ordered Hf0.5Ti0.5O2 (space group P-421m, #113), -0.8% biaxial strain in the (110) plane by DFT-PBE => E_strained − E_unstrained 2.787 meV atom⁻¹, average in-plane stress (tensile positive) -4.551 GPa
Cu2WS2Se2 (space group Fmm2, #42), at 4 GPa by DFT (LDA) => calculated Eg 0.63 eV
cubic perovskite KNbO3, -2.25% biaxial strain in the (110) plane by SevenNet-0+D3(BJ) (machine-learned potential) => lowest ω_opt(Γ) (< 0 if imaginary) -189.6 1/cm
AuSi4 (space group Ccce, #68), at 2.5 GPa by DFT-PBEsol => density of states at the Fermi energy 0.403 states/eV per atom
LaLu3O6 (space group P3m1) by DFT-r2SCAN => calculated minimum direct band gap 4.539 eV
WS2 (space group P63/mmc, #194), +2% uniaxial strain along [11-20] by DFT-HSE06 => calculated Eg 1.42 eV [experiment: unstrained WS2 (2H, P63/mmc): band gap 1.35 eV (single crystal, 300 K, indirect, optical absorption)]
NbMn2Al (space group Fm-3m, #225), on the lattice of VMn2Al by DFT-r2SCAN => magnetic moment per atom 0.50 μ_B/atom
Ga2Te2ClI, sheet by HSE03 => calculated minimum direct band gap 2.579 eV
Pb7GeO8 (space group Cm, #8) by PW91 (remark: doubtful: it includes the strain energy of another functional's geometry) => heat of formation -1.07 eV per atom
PbSi2CGe2 (space group P3m1, #156) by PET-OMAD-S (machine-learned potential) => lowest ω_opt(Γ) (< 0 if imaginary) 22.65 1/cm
HfPt2SSe5, 2D slab, +1% uniaxial strain along a shortest lattice vector by DFT-PBE (remark: doubtful) => EA 4.74 eV
B-Nb2O5 by DFT-PBE => V/N 12.4 Å³/atom [experiment: volume 11.91 Å³/atom (diffraction)]
InGaTe3 (space group Cc, #9), on the lattice of InSbTe3 by DFT-PBE => nearest-neighbor distance averaged over all atoms 2.688 Å, average distance from the Ga site to its 5 nearest neighbors 2.914 Å
ordered ReSe0.5Te1.5 (space group P3m1, #156) by PBE+D3(BJ) => V/N 23.1 Å³/atom
Li7Sn2 (space group Cmmm, #65) by DFT-PBE => density of states within about 0.4 eV of the Fermi energy 0.171 states/eV per atom, isotropic shear modulus μ (Hill approximation) 24.29 GPa, modulus of elasticity (Hill average) 56.37 GPa, νH 0.160, longitudinal sound speed in the polycrystalline material 4.494 km s⁻¹, aggregate shear-wave velocity VS 2.858 km s⁻¹
BC2N (space group P2221, #17) by HSE06@PBE => calculated Eg 3.36 eV [experiment: BC2N (phase not stated): band gap 2.1 eV (indirect, high-resolution EELS)]